Calculated properties

We ran r2SCAN+SOC on CuPt2Hf in I4/mmm and found that its density of states within about 0.2 eV of the Fermi energy is 0.354 states/eV per atom and its mean magnitude of the group velocity on the Fermi surface is 5.960 10⁵ m/s.
We ran vdW-DF2 on a (001)-oriented film of InZn2La (film thickness ~8 Å, plane indexed on the ordered lattice) and found that its density of states within about 0.2 eV of the Fermi energy is 0.624 states/eV per atom.
We ran DFT-PBEsol on the (100) surface of Ni2CuAl in I-4m2 (3.6 Å film) and found that its density of states within about 0.2 eV of the Fermi energy is 0.885 states/eV per atom.
When Cu2Ag3 in P4/mmm is calculated with DFT-HSE06, the density of states within about 0.2 eV of the Fermi energy is 0.237 states/eV per atom.
When the (001) facet of Au3Pd2La2 in C2/m (d_slab = 20.1 Å) is calculated with DFT (LDA), the density of states within about 0.2 eV of the Fermi energy is 0.461 states/eV per atom.
We ran DFT (LDA) on the (110) facet of AlAgZr in I4mm (d_slab = 10.7 Å) and found that its density of states within about 0.2 eV of the Fermi energy is 0.661 states/eV per atom.
We ran DFT-r2SCAN on orthorhombic chromium monoboride and found that its density of states within about 0.2 eV of the Fermi energy is 0.613 states/eV per atom and its mean magnitude of the group velocity on the Fermi surface is 3.569 10⁵ m/s.
We ran DFT-HSE06 on the (101) facet of Nb9Ta in P4/mmm (d_slab = 9.6 Å) and found that its density of states within about 0.2 eV of the Fermi energy is 0.845 states/eV per atom.
We ran DFT-r2SCAN on the (010) surface of Sr3Au2Ga4 in C2/m (9.0 Å film) and found that its density of states within about 0.2 eV of the Fermi energy is 0.614 states/eV per atom.
We ran DFT-HSE06 on the (0001) surface of VMo6 in R-3m (12.6 Å film) and found that its density of states within about 0.2 eV of the Fermi energy is 0.669 states/eV per atom.
We ran DFT-PBEsol on the (11-20) facet of Ag3Co4Ir in P3m1 (d_slab = 4.0 Å) and found that its density of states within about 0.2 eV of the Fermi energy is 0.893 states/eV per atom and its maximum site-projected spin moment is 1.945 μ_B.
When a (111)-oriented film of La6CSb2 (film thickness ~12 Å, plane indexed on the ordered lattice) is calculated with rev-vdW-DF2, the density of states within about 0.2 eV of the Fermi energy is 1.099 states/eV per atom.
When the (100) facet of NiScC2 in P4/nmm (d_slab = 10.0 Å) is calculated with DFT-PBEsol, the density of states within about 0.2 eV of the Fermi energy is 0.464 states/eV per atom.
We ran v2-sregTM on the (010) surface of Au3InAl in P21/m (4.3 Å film) and found that its density of states within about 0.2 eV of the Fermi energy is 0.474 states/eV per atom.
We ran PBEsol+SOC on a two-dimensional (2D) nanosheet of SnMnSe4 in P2/m (3-layer slab) and found that its density of states within about 0.2 eV of the Fermi energy is 0.262 states/eV per atom, its maximum site-projected spin moment is 3.006 μ_B and its maximum magnitude of the site-projected orbital moment is 0.038 μ_B.
When the (10-10) facet of Al6RhGe2 in P-62m (d_slab = 11.6 Å) is calculated with DFT-HSE06, the density of states within about 0.2 eV of the Fermi energy is 0.248 states/eV per atom.
When Pt2YBa in P4/mmm is calculated with DFT-HSE06, the density of states within about 0.2 eV of the Fermi energy is 0.371 states/eV per atom and the mean magnitude of the group velocity on the Fermi surface is 7.558 10⁵ m/s.
We ran DFT-HSE06 on the (11-20) facet of Ga4CuIr2Sr in R-3m (d_slab = 4.2 Å) (remark: doubtful) and found that its density of states within about 0.2 eV of the Fermi energy is 0.277 states/eV per atom.
We ran DFT-PBEsol on a (010)-oriented film of Zr2YCa3N6 (~10 Å thick ({11-20} of the parent hexagonal lattice), outermost Ca replaced by Mg) and found that its density of states within about 0.2 eV of the Fermi energy is 0.684 states/eV per atom.
When the (100) facet of AlLa2Si in P2_1/m (d_slab = 5.8 Å) is calculated with DFT-r2SCAN, the density of states within about 0.2 eV of the Fermi energy is 1.268 states/eV per atom.
We ran DFT-PBEsol on the (11-20) facet of Sn2Pd4YMg in R-3m (d_slab = 4.6 Å) (remark: doubtful) and found that its density of states within about 0.2 eV of the Fermi energy is 0.638 states/eV per atom.
We ran DFT-HSE06 on a (100) film of Mg2Ag2In (about 8 Å thick (on the ordered crystal's own axes), with Cu for the outermost Ag) (remark: doubtful) and found that its density of states within about 0.2 eV of the Fermi energy is 0.327 states/eV per atom.
We ran DFT-PBEsol on the (100) facet of NiYGe3 in Cmmm (d_slab = 6.1 Å) and found that its density of states within about 0.2 eV of the Fermi energy is 0.604 states/eV per atom.
When ZnIrScY in F-43m is calculated with DFT-HSE06, the density of states within about 0.2 eV of the Fermi energy is 0.467 states/eV per atom and the mean magnitude of the group velocity on the Fermi surface is 6.552 10⁵ m/s.
We ran DFT-PBEsol on the (110) facet of Mo5Nb4Ti in P4/mmm (d_slab = 6.8 Å) (remark: doubtful) and found that its density of states within about 0.2 eV of the Fermi energy is 1.075 states/eV per atom.
We ran DFT-HSE06 on Al5Co in P-3m1 and found that its density of states within about 0.2 eV of the Fermi energy is 0.355 states/eV per atom, its degree of spin polarisation around EF is -12.27 % and its maximum site-projected spin moment is 1.443 μ_B.
We ran DFT-PBEsol on the (100) facet of Al2PtSrSi in I4mm (d_slab = 6.3 Å) (remark: doubtful) and found that its density of states within about 0.2 eV of the Fermi energy is 0.508 states/eV per atom.
We ran r2SCAN+SOC on the (11-20) facet of InHf6N in R-3 (d_slab = 4.2 Å) and found that its density of states within about 0.2 eV of the Fermi energy is 0.947 states/eV per atom.
When the (100) facet of CoTa5 in C2/m (d_slab = 19.2 Å) is calculated with DFT-HSE06 (remark: doubtful: the cells may be in different spin or electronic states, so their differences needn't come from the stated change), the density of states within about 0.2 eV of the Fermi energy is 0.597 states/eV per atom.
We ran DFT-PBEsol on the (110) facet of Ge4C in C2/m (d_slab = 3.6 Å) and found that its density of states within about 0.2 eV of the Fermi energy is 0.226 states/eV per atom.
We ran r2SCAN+SOC on Al2AuPtCa in P4/nmm and found that its density of states within about 0.2 eV of the Fermi energy is 0.482 states/eV per atom.
We ran DFT-HSE06 on AlPtU in P-62m and found that its density of states within about 0.2 eV of the Fermi energy is 0.440 states/eV per atom, its degree of spin polarisation around EF is 14.36 % and its maximum site-projected spin moment is 2.057 μ_B. In the lab, AlPtU (P-62m) shows an ordered moment of 1.16 μB (for U, 2 K, polarized neutron diffraction).